AgF<sub>3</sub>Rb (space group Pm-3m, cubic) / r²SCAN / density of states within about 0.4 eV of the Fermi energy 0.279 states/eV per atom
HfZrS4 (space group P-3m1), Cl substituting for S (next to 3 Zr), 1 in 16 / optB88-vdW / calculated largest energy gap near the Fermi level 0.764 eV / calculated electronic gap between occupied and empty levels 0.000 eV
1T-titanium diselenide / r2SCAN+D3(BJ) / a 3.538 Å / c-axis lattice parameter 6.042 Å; vs experimental value: a = 3.548, c = 5.998 Å (CdI2 type)
Se<sub>8</sub>TiWZr<sub>2</sub> (space group C2/m, monoclinic), freestanding sheet, 2L / rev-vdW-DF2 / E<sub>vac</sub> − E<sub>F</sub> 5.29 eV
ordered In<sub>0.5</sub>Ga<sub>0.5</sub>Te (space group P-6m2, hexagonal), neutral In antisite on the Te site (next to 3 Ga), 32-atom host supercell, chemical potentials taken from the elemental phases / PBE+D3(BJ) (remark: doubtful) / defect formation energy 1.83 eV
LiNaNb<sub>2</sub>O<sub>6</sub> (space group R3, rhombohedral) / SevenNet-0 (machine-learned potential) / mean atomic volume 12.0 Å³ per atom
half-Heusler GeHfPt / PET-MAD-S 1.6 (machine-learned potential) / frequency of the lowest Γ-point optical mode (negative values denote imaginary frequencies) 166.6 1/cm
NiAs-type chromium antimonide (10-10) surface, t<sub>film</sub> = 10.4 Å / PBE / density of states within about 0.2 eV of the Fermi energy 0.455 states/eV per atom / highest spin magnetic moment among all atomic sites 3.060 Bohr magnetons
CrLiS<sub>2</sub> (space group C2/m, monoclinic) / r²SCAN / highest spin magnetic moment among all atomic sites 2.742 Bohr magnetons; vs experimental value: CrLiS2 (P-3m1): ordered moment 2.26 μB (powder, for Cr, neutron diffraction)
SeTeW (space group P-3m1, trigonal), freestanding sheet, 3L / r2SCAN+D3(BJ) (remark: doubtful) / EA 3.92 eV
AsCd<sub>2</sub>Cl (11-20) surface (space group P3m1, trigonal), t<sub>film</sub> = 9.0 Å / RPBE (remark: doubtful: it includes the strain energy of another functional's geometry) / surface energy 0.12 J/m2
iridium oxide, (100) slab, with a thickness of about 11 Å / PBEsol / E<sub>vac</sub> − E<sub>F</sub> 6.16 eV
CP<sub>3</sub>Ta<sub>4</sub> (space group Pm-3m, cubic) / LDA / mean atomic volume 14.3 Å³ per atom
Ag2PdSn (space group Pmmn) / PET-OMat-S (machine-learned potential) / mean atomic volume 18.2 Å³ per atom
ordered W<sub>0.5</sub>Mo<sub>0.5</sub>O<sub>3</sub> (space group Pmn2<sub>1</sub>, orthorhombic), freestanding sheet, 2L / HSE06@PBE / IP 9.95 eV
MoSe<sub>2</sub>Te<sub>2</sub>W (space group P3m1, trigonal), I atom occupying a Te lattice site (next to 3 W), 1/8 substitution / rev-vdW-DF2 / a 3.413 Å / c-axis lattice parameter 13.56 Å / average nearest-neighbor distance at the 3-coordinate dopant site 2.777 Å / relative change in volume per atom -0.484 %
AlGaO<sub>3</sub> (11-20) surface (space group R3m, rhombohedral), t<sub>film</sub> = 7.7 Å / PBEsol / EA 4.65 eV
ordered In<sub>0.25</sub>Ga<sub>0.75</sub>Se (space group P3m1, trigonal), Si atom occupying an In lattice site, 1/4 substitution / MACE-MPA-0+D3(BJ) (machine-learned potential) / ΔE<sub>sub</sub> 0.35 eV
ordered MgSe<sub>0.4</sub>Te<sub>0.6</sub> (space group C2/m, monoclinic), neutral missing Mg atom (site 3 of 3), 40-atom host supercell, chemical potentials taken from the elemental phases / PBE / defect formation energy 2.97 eV
SSeSn (space group P3m1, trigonal), freestanding sheet, 2L / r2SCAN+rVV10 / IP 6.35 eV
ordered Ta<sub>1.5</sub>Nb<sub>0.5</sub>O<sub>5</sub> (space group Amm2, orthorhombic), neutral missing Ta atom (site 3 of 3), 28-atom supercell / PBEsol / average outward breathing displacement of the defect's nearest neighbours -0.192 Å / largest displacement magnitude among host-lattice atoms 0.633 Å
LuO<sub>3</sub>Sc (001) surface (space group C2/m, monoclinic), t<sub>film</sub> = 5.9 Å / LAK / IP 6.38 eV
Al<sub>2</sub>CuRh (space group P4/mmm, tetragonal) / LDA / density of states within about 0.2 eV of the Fermi energy 0.296 states/eV per atom / average electron speed at the Fermi level 7.190 10⁵ m/s
La<sub>5</sub>Sb<sub>3</sub> (space group P6<sub>3</sub>/mcm, hexagonal), neutral La interstitial, supercell of 32 atoms, under antimony-rich conditions / rev-vdW-DF2 (remark: doubtful: it includes the strain energy of another functional's geometry) / defect formation energy 2.68 eV